Calculated properties

MACE-MPA-0 (machine-learned potential) predicts that the Nb-Cu-Co compound Nb2CuCo (P4/mmm, No. 123) (-2% uniaxial strain along [110]) has a cell volume per atom of 14.7 Å³/atom. DFT-LDA predicts that ordered Sn0.125Si0.875C (P3m1, No. 156) (remark: doubtful: it includes the strain energy of another functional's geometry) has a formation enthalpy of -0.05 eV per atom. DFT-LDA gives ordered MgSi0.5Ge0.5O3 (R3, No. 146) (+1% biaxial strain in the (0001) plane) a lowest zone-center optical phonon frequency (negative if imaginary) of 247.4 cm⁻¹, an average electronic part of the relative permittivity of 3.386, a n∞ (orientational average) of 1.840 and a double refraction (ne − no) of -0.086. PET-MAD-S 1.6 (machine-learned potential) gives WRu3O8 (tungsten ruthenium oxide) (P2/m, No. 10) (+3% biaxial strain in the (001) plane) a cell volume per atom of 10.9 Å³/atom. DFT-LDA gives the Ta-Ir-Co-Al compound TaIrCoAl (P4mm, No. 99) a cell volume per atom of 13.2 Å³/atom. PBE+D3(BJ) gives ordered ReS1.25Se0.25Te0.5 (P3m1, No. 156) (at 2 GPa) an average DOS within approximately ±0.4 eV of the Fermi level of 0.666 states/eV per atom and a spin polarisation in the vicinity of the Fermi level of 2.60 %. PET-OMAD-S (machine-learned potential) predicts that Cs2PbSnBr6 (P4/mmm) has a cell volume per atom of 39.3 Å³/atom. WC gives 1T-NiTe2 (P-3m1) a cell volume per atom of 22.1 Å³/atom. When it is measured, the volume is 22.94 Å³/atom (diffraction). GGA-PBEsol gives Ca3ZnF8 (calcium zinc fluoride) (Cmmm, No. 65) (-3.6% biaxial strain in the (100) plane, other dimensions held) an average electron effective mass of 0.58 m_e. GGA-PBEsol predicts that cadmium metagermanate (CdGeO3) (R-3c, No. 167) (-2% biaxial strain in the (0001) plane) has an average electron effective mass of 0.19 m_e. PBE0@PBE predicts that mercuric telluride (HgTe) (P3_221, No. 154) has a calculated energy band gap of 1.71 eV. When HgTe (F-43m) is measured, the band gap is 0 eV (a semimetal, at an unstated temperature). GGA-PBEsol gives tetragonal zirconium trialuminide (-1% biaxial strain in the (001) plane) a cell parameter a of 3.945 Å, a lattice parameter c of 17.26 Å, a calculated density of 4.259 g/cm3, an average nearest-neighbour interatomic distance of 2.790 Å, a min. Al–1NN distance of 2.789 Å and a maximum first-shell bond length around aluminum of 3.000 Å. In experiments on unstrained ZrAl3 (tetragonal, I4/mmm), the density is 4.1 g/cm³. In experiments on unstrained ZrAl3 (tetragonal, I4/mmm), a = 4.01, c = 17.32 Å. SevenNet-0 (machine-learned potential) predicts that Hf3Ge3N8 (R3) has a cell volume per atom of 13.7 Å³/atom. PET-MAD-S 1.6 (machine-learned potential) gives the Ag-Cu-Sn compound Ag2CuSn (Pmm2, No. 25) (at 5 GPa) a cell volume per atom of 16.5 Å³/atom. GFN1-xTB (tight binding) predicts that ordered Ga0.75Al0.25N (P3m1, No. 156) (+3% biaxial strain in the (0001) plane) (remark: without LO-TO splitting) has a highest phonon wavenumber at q = 0 (without LO–TO splitting) of 510 cm⁻¹. DFT-LDA gives ordered Ga0.8Al0.2P (R3m, No. 160) (-2.25% biaxial strain in the (0001) plane) a strain perpendicular to the (0001) plane of 1.147 %.